First-principles data

| Formula | Symmetry | System | Method | Remark | Result | experiment |
|---|---|---|---|---|---|---|
| CuAgAl2S4 | I-4 | - | HSE03 | doubtful: it includes the strain energy of another functional's geometry | energy of mixing from CuAlS2 and AgAlS2 in the I-42d structure 12.90 meV/atom | - |
| ScAl3 | Pm-3m | on the lattice of RhAl3 | PBEsol | - | Drude plasma energy (mean over directions) 6.195 eV; resistivity times mean free path, ρλ (mean over directions) 11.89 10⁻¹⁶ Ω m²; Poisson's ratio (Hill average) 0.217; longitudinal speed of sound in a polycrystal 9.541 km/s; transverse speed of sound in a polycrystal 5.733 km/s; elastic Debye temperature 780.0 K | unstrained ScAl3 (L1_2, Pm-3m): Poisson's ratio 0.22 (298 K) |
| BaGeF6 | R-3m | - | r²SCAN | - | volume 13.8 Å³ per atom | volume 13.63 Å³/atom (diffraction) |
| KO3Br | R3m | under 1.5 GPa | r²SCAN | - | lattice constant a 5.892 Å; density 3.492 g/cm³; mean distance to the nearest neighbour 1.912 Å; shortest distance from K to its first shell of neighbours 2.869 Å; longest distance from K to its first shell of neighbours 2.990 Å; change in volume -5.381 % | KO3Br (R3m) at ambient pressure: a = 6.014, c = 8.156 Å, density 3270 kg/m³ (291 K) |
| TiMo3 | P4/mmm | - | EAM (force field) | - | bulk modulus 218 GPa | - |
| BaLi5 | P6/mmm | - | PBE | - | volume 28.2 Å³ per atom | - |
| otavite (CdCO3) | - | - | r²SCAN | - | formation energy -1.52 eV per atom | formation enthalpy -750.6 kJ/mol |
| BP | P6_3/mmc | - | PBE+D3 | - | volume 10.1 Å³ per atom | BP (F-43m): volume 11.77 Å³/atom (diffraction) |
| CuRu3 | P4/mmm | - | r²SCAN | - | resistivity from phonons at 300 K (in the basal plane) 17.37 μΩ cm; resistivity from phonons at 300 K (along c) 35.33 μΩ cm; electron-phonon coupling constant λ 0.883; electrons' mean free path at 300 K 2.704 nm | - |
| Li5Zr2 | R-3m | - | PET-OMat-S (machine-learned potential) | - | elastic constant C44 12.08 GPa; Poisson's ratio (Hill average) 0.298; longitudinal speed of sound in a polycrystal 4.043 km/s; transverse speed of sound in a polycrystal 2.167 km/s; elastic Debye temperature 268.5 K | - |
| AuAgLi2 | Fm-3m | using the AuAgZn2 cell parameters | PET-OMAD-S (machine-learned potential) | - | shear modulus (Hill average) 12.64 GPa; Young's modulus (Hill average) 34.92 GPa; elastic constant C11 50.28 GPa; elastic constant C12 48.41 GPa; elastic constant C44 37.77 GPa; Poisson's ratio (Hill average) 0.381 | - |
| TiMoCu2 | P4mm | - | r²SCAN | - | resistivity times mean free path, ρλ (in the basal plane) 9.973 10⁻¹⁶ Ω m²; resistivity times mean free path, ρλ (along c) 19.86 10⁻¹⁶ Ω m² | - |